Calculated properties

Q: What does QSGW with the vertex give for Ag2InBS4 in I-4?
A: The quasiparticle band gap from QSGW including vertex corrections is 2.49 eV and the vertex-corrected QSGW direct band gap is 2.71 eV.

Task: estimate the HSE06 hybrid DFT result for MgSnF4 in C2.
Answer: calculated minimum vertical gap between the valence and conduction bands 4.49 eV and calculated Eg (with SOC) 4.42 eV

Q: What does the study of adsorption in HSE06+D4 (starting from r2SCAN's structures) give for the (100) surface plane of RhPdSn in #62?
A: The ΔE_ads(CO) at the HSE06-D4 level is -1.98 eV.

Q: What does r2SCAN+rVV10 give for Hg7Cd8PtSe8S8 in #1?
A: The average volume per atom is 26.5 A^3/atom.

Task: estimate the RPBE result for the (001) surface plane of tetragonal BaNi2As2 in #139 (slab: large).
Answer: DFT-RPBE adsorption energy E_ads of F -2.041 eV

Task: estimate the r2SCAN meta-GGA result for the (10-1) surface of Ba4MgSn11O16 in Pm.
Answer: surface energy 0.36 J m-2

Q: What does the study of a defect (r2SCAN, against HSE06's band edges) give for interstitial As in Sn3GeO8 in Immm?
A: The E_f(defect) at EF = (EV + EC)/2 for the most favorable chemical potentials is 0.99 eV and the interstitial E_f at EF = Eg/2 (elemental chemical potential) is 0.99 eV.

Q: What does a hydrogen-like model (on r2SCAN+rVV10's band mass) give for S-site Sb (SbS) in 2H-WS2 in #194 (remark: a hydrogen-like estimate)?
A: The defect acceptor level above the valence band edge is 0.09 eV and the ionisation energy of the defect's deepest level with respect to the closer band edge is 0.09 eV.

Task: estimate the r2SCAN+rVV10 result for SrCa2CdO4 in #65.
Answer: calculated energy gap 3.17 eV

Task: estimate the r2SCAN0 result for Ba7CdAl16O32 in #1.
Answer: calculated minimum vertical gap between the valence and conduction bands 6.07 eV, density 4.13 g cm⁻³ and decomposition energy ΔEd (compound minus competing phases) 21 meV per atom

Q: What does r2SCAN0 give for Ba7Sr8CrO16 in #12 (remark: the magnetic order is undecided)?
A: The magnetic moment is 0.12 μB/atom.

Task: estimate the band alignment (HSE06, as a correction to r2SCAN+rVV10) result for the (112) surface plane of scheelite-type AgTcO4 (remark: about 0.6 eV more on a face of like energy).
Answer: HSE06 electron injection barrier from rutile TiO2 at the most stable facet -0.52 eV

Task: estimate the r2SCAN meta-GGA result for the (0001) surface plane of GdAl3 in #194.
Answer: vacuum work function 3.84 eV

Q: What does r2SCAN meta-GGA give for BePbP2 in #122?
A: The magnetic moment is 0.00 μB/atom.

Q: What does r2SCAN+rVV10 give for Hf3Te in #129?
A: The surface energy of the most stable facet and termination is 0.24 J m-2 and the electron work function for the energetically most favorable surface orientation and termination is 4.08 eV.

Task: estimate the a hydrogen-like model (on r2SCAN's band mass) result for Ti-site Y (YTi) in Pb3ZrTi2O9 in #25 (remark: a hydrogen-like estimate).
Answer: defect acceptor level above the valence band edge 0.00 eV and ionisation energy of the defect's deepest level with respect to the closer band edge 0.00 eV

Q: What does r2SCAN meta-GGA give for the (11-23) surface plane of ZnGa4P4S in #160 (remark: may be polar)?
A: The surface energy is 1.04 J m-2.

Task: estimate the r2SCAN+U result for the (210) surface of MnAl2O4 spinel in Fd-3m (remark: may be polar).
Answer: surface energy 2.00 J m-2

Task: estimate the the study of adsorption in BEEF-vdW (on RPBE's structures) result for the (0001) surface plane of BaNi3Si2 in #194.
Answer: BEEF-vdW ensemble spread of the H* binding energy 0.16 eV, BEEF-vdW ensemble standard deviation of the CO adsorption energy 0.14 eV and BEEF-vdW ensemble spread of the difference between the H* and CO* binding energies 0.19 eV

Task: estimate the r2SCAN meta-GGA result for the (110) surface plane of Ba5Ga6O14 in #36 (remark: perhaps lowered by a distortion).
Answer: surface energy 0.77 J m-2

Q: What does r2SCAN+rVV10 give for the (0001) surface plane of ZnRe2O8 in #164?
A: The E_vac − E_CBM (semilocal DFT) is 4.86 eV and the semi-local DFT ionization potential (IP) is 9.22 eV.

Q: What does r2SCAN meta-GGA give for BiCu8Ga7O16 in #1?
A: The G-modulus is 28 GPa and the Young modulus is 75 GPa.

Task: estimate the r2SCAN meta-GGA result for the (10-1) surface plane of ZrTi2O6 in #12.
Answer: surface energy 0.89 J m-2

Q: What does r2SCAN meta-GGA give for the (010) surface plane of W2CoB2 in #71 (no spin)?
A: The surface energy is 3.51 J m-2.

Task: estimate the HSE06 hybrid DFT result for LiTaSiO5 in #15.
Answer: calculated minimum vertical gap between the valence and conduction bands 5.45 eV

Q: What does r2SCAN+rVV10 give for ordered CdSe0.2S0.8 in #119?
A: The magnetic moment is 0.00 μB/atom.

Task: estimate the r2SCAN meta-GGA result for NaPd6Zn2 in P42/mnm.
Answer: ΔHf -0.29 eV/atom

Q: What does r2SCAN meta-GGA give for the (20-21) surface plane of Ni15CuSi24 in #156 (no spin)?
A: The surface energy is 1.73 J m-2.

Q: What does PET-MAD, on structures that it relaxed and DFT didn't give for the (100) surface plane of antiperovskite Ti3TlN (remark: on the Ti2N side of (100), O next to Ti, H to N)?
A: The H2O dissociation final-state energy EFS (adjacent fragments, ML potential energies and geometries) is -1.79 eV.

Task: estimate the r2SCAN meta-GGA result for Ti5N4 in #87.
Answer: calculated energy gap 0.00 eV

Q: What does r2SCAN meta-GGA give for PbAu2F8 in I422?
A: The average volume per atom is 16.8 A^3/atom.

Task: estimate the DFT (PBEsol) result for Zr2CuSb3 in #115.
Answer: average volume per atom 21.4 A^3/atom
Experiment gives it a volume of 22.51 Å³/atom (diffraction).